Computed values

rSCAN gives Pb4Sn4SeTe7 in R3m (under 3 GPa pressure) a computed E_gap of 0.32 eV. rVV10 predicts that C9H3I2NO2S in C2/c has a computed E_gap of 2.37 eV. AK13 gives C3H6MoN2O6 in P21/m (under 1.5 GPa pressure) a computed E_gap of 2.83 eV. LDA predicts that krypton in Im-3m has a computed E_gap of 6.79 eV. When Kr (Fm-3m) is measured, the band gap is 11.59 eV. B1WC gives C14H18Br2At2N2 in P-1 (+0.75% uniaxial strain along [100]) a computed E_gap of 3.45 eV. HSE06 predicts that chromium diphosphide in P-6m2 has a computed E_gap of 0.50 eV. r2SCAN+D3(BJ) gives Mg3Sn2ZnO6 in P4mm (under 1.5 GPa pressure) a computed E_gap of 1.89 eV. PBEsol predicts that MgVBr6 in R-3 (+1.5% isotropic strain within the (0001) plane) has a computed E_gap of 0.00 eV.